First-principles data

We ran HSE06@PBE on monoclinic Al2In4P5Sb [Pm, monoclinic] (-4.5% uniaxial strain along [001], other dimensions held) and found that its computed minimum direct energy gap is 1.246 eV. We ran PBE+D3 on rhombohedral NaLiClBr [R3m, rhombohedral] (+3% biaxial strain in the (0001) plane) and found that its computed minimum direct energy gap is 4.571 eV. We ran DFT (PBE) on a 2D sheet of Sn3Se5S (+1% biaxial strain in its plane) and found that its computed minimum direct energy gap is 1.245 eV. We ran HSE06@PBE on monoclinic Ga4TeSe2S [Cm, monoclinic] (-2.4% biaxial strain in the (001) plane) and found that its computed minimum direct energy gap is 1.257 eV. When orthorhombic Pb2ZrTiO6 (lead zirconate titanate 50/50) [Amm2, orthorhombic] is calculated with DFT (PBE), the computed minimum direct energy gap is 2.313 eV. We ran DFT-LDA on a sheet of GeSe (+2% uniaxial strain in its plane, at right angles to a shortest lattice vector, other dimensions held) and found that its computed minimum direct energy gap is 0.966 eV. We ran DFT (PBE) on orthorhombic Hf2ZrO6 [C222, orthorhombic] and found that its computed minimum direct energy gap is 4.619 eV. We ran GLLB-SC on orthorhombic Sn2ScKO6 [Pmm2, orthorhombic] and found that its computed minimum direct energy gap is 3.628 eV. When rhombohedral PtCdH6 [R-3, rhombohedral] (at 3 GPa) is calculated with HSE06@PBE, the computed minimum direct energy gap is 3.146 eV. When CdHgZn2Se4 [P3m1] (+2% biaxial strain in the (11-20) plane) is calculated with r2SCAN meta-GGA, the computed minimum direct energy gap is 0.299 eV. When trigonal Cs2SnF6 (cesium hexafluorostannate(IV)) [P-3m1, trigonal] is calculated with HSE06@PBE, the computed minimum direct energy gap is 7.595 eV. We ran HSE06@PBE on HfZrO4 [Pc] (+2.25% biaxial strain in the (010) plane, other dimensions held) and found that its computed minimum direct energy gap is 5.970 eV. We ran DFT-LDA on monoclinic AlPO4 (aluminium orthophosphate) [P2_1, monoclinic] and found that its computed minimum direct energy gap is 5.862 eV. We ran RPBE on zinc-blende aluminium arsenide (+2.25% shear strain between [110] and [001]) and found that its computed minimum direct energy gap is 1.609 eV. In the lab, unstrained AlAs (cubic, F-43m) shows a smallest direct gap of 2.95 eV. When rhombohedral Mn2SSe [R-3m, rhombohedral] is calculated with DFT (PBE), the computed minimum direct energy gap is 0.655 eV. We ran WC on trigonal AlIn2P2As [P3m1, trigonal] (at 2 GPa) and found that its computed minimum direct energy gap is 0.867 eV. When trigonal MoWTe4 [P-3m1, trigonal] (+0.75% biaxial strain in the (0001) plane) is calculated with rev-vdW-DF2, the computed minimum direct energy gap is 0.856 eV. We ran PBEsol+D3(BJ) on trigonal AlIn2P3 [P3m1, trigonal] and found that its computed minimum direct energy gap is 1.105 eV. We ran DFT (PBEsol) on tetragonal SnHfSi2O8 [I-4m2, tetragonal] (-1.2% biaxial strain in the (001) plane) and found that its computed minimum direct energy gap is 3.019 eV. When PbSrHf2O6 [P4/mmm] (at 3 GPa) is calculated with HSE06@PBE, the computed minimum direct energy gap is 4.664 eV. When In2GaPAs2 [Cm] (-1% biaxial strain in the (001) plane) is calculated with r²SCAN+D4, the computed minimum direct energy gap is 0.677 eV. We ran r²SCAN+D3(BJ) on K2NiF4-type distrontium stannate [I4/mmm, tetragonal] (+1.2% biaxial strain in the (100) plane) and found that its computed minimum direct energy gap is 3.785 eV. In experiments on unstrained Sr2SnO4 (Cmce), the optical gap is 4.6 eV (roughly, at an unstated temperature, by optical absorption). When monoclinic YNbO4 (yttrium orthoniobate) [P2/c, monoclinic] (started as P2/c) is calculated with DFT (PBEsol), the computed minimum direct energy gap is 3.665 eV. In experiments on YNbO4 (monoclinic fergusonite, C2/c), the band gap is 4.55 eV (powder, UV-vis diffuse reflectance). When β-gallium monoselenide [P6_3/mmc, hexagonal] (at 1 GPa) is calculated with HSE06@PBE, the computed minimum direct energy gap is 1.624 eV. As measured, GaSe (P63/mmc) at ambient pressure has a smallest direct gap of 1.97 eV (powder, diffuse reflectance).